DFT results

When HfZr4O10 (space group R-3m) (external pressure of 10 GPa) is calculated with GGA-PBEsol, the electron effective mass m* is 0.77 m0. When GeSnO4 (space group Cmmm) (+3% uniaxial deformation along [010]) is calculated with GGA-PBEsol (remark: without LO-TO splitting), the highest phonon wavenumber at q = 0 (without LO–TO splitting) is 746 cm⁻¹. We ran GGA-PBEsol on LaCaBi (space group I4/mmm) and found that its DOS within ~0.2 eV of EF is 0.871 states/eV per atom. We ran DFT-LDA on AgNi2Sn (space group F-43m) and found that its DOS within ~0.2 eV of EF is 0.629 states/eV per atom and its Fermi velocity averaged over the Fermi surface is 5.642 10⁵ m/s. When tetragonal PTO (space group P4mm) (+2% (001) biaxial strain) is calculated with PET-OMat-S (machine-learned potential) (remark: doubtful: it relaxed to a cell whose proportions differ from the given one's by over 8%), the E(ε) − E(0) is 5.206 meV/atom and the average in-plane stress (σxx + σyy)/2 (tensile > 0) is 2.721 GPa. When CuGaSTe (space group Pm) is calculated with GGA-PBE, the ΔEf is -0.18 eV atom⁻¹. When SnSi11 (space group Cm) is calculated with MACE-MPA-0 (machine-learned potential), the wavenumber of the lowest-lying optical phonon at the Brillouin zone centre (negative if imaginary) is 47.84 cm⁻¹. We ran r²SCAN on WMoN2 (space group P3m1) (+1% (0001) biaxial strain) and found that its mean atomic volume is 10.3 Å^3/atom. When TlCrVO5 (space group Pmn21) is calculated with PBE+U, the magnetization M is 0.25 μB per atom. We ran MACE-MPA-0 (machine-learned potential) on delafossite CuInO2 (space group R-3m) and found that its bulk modulus B is 109 GPa. We ran rigid-ion Morse (force field) on MgZn5O6 (space group C222) (-3% uniaxial deformation along [001]) and found that its mean atomic volume is 11.7 Å^3/atom. When KCl (potassium chloride) is calculated with GGA-PBEsol, the Hill-averaged shear modulus GH is 9.99 GPa, the E_VRH is 25.41 GPa, the elastic constant C11 is 43.60 GPa, the elastic constant C12 is 6.12 GPa and the elastic constant C44 is 6.37 GPa. Measurements on it find a shear modulus of 10 GPa (cubic, polycrystal, 293 K), a Young's modulus of 24.1 GPa, a C11 of 40.78 GPa, a C12 of 6.6 GPa (single crystal, 300 K) and a C44 of 6.2 GPa (rock-salt, single crystal, 293 K). When Mg3Zn3SSe5 (space group Cm) is calculated with r²SCAN, the electron effective mass m* is 0.17 m0. When zinc-blende CuCl (space group F-43m) (-0.75% biaxial strain in the (110) plane) is calculated with revPBE, the calculated E_gap is 0.62 eV. Measurements on unstrained CuCl (F-43m) find a band gap of 3.31 eV. When SrSnHfZrO6 (space group R3m) (under biaxial strain of -1.5% in the (0001) plane, other dimensions fixed) is calculated with GGA-PBE, the E(ε) − E(0) is 7.632 meV/atom and the average in-plane stress (σxx + σyy)/2 (tensile > 0) is -5.377 GPa. When TaW4 (space group C2/m) (-2.4% (001) biaxial strain) is calculated with PET-OMat-S (machine-learned potential), the E(ε) − E(0) is 25.22 meV/atom and the average in-plane stress (σxx + σyy)/2 (tensile > 0) is -10.47 GPa.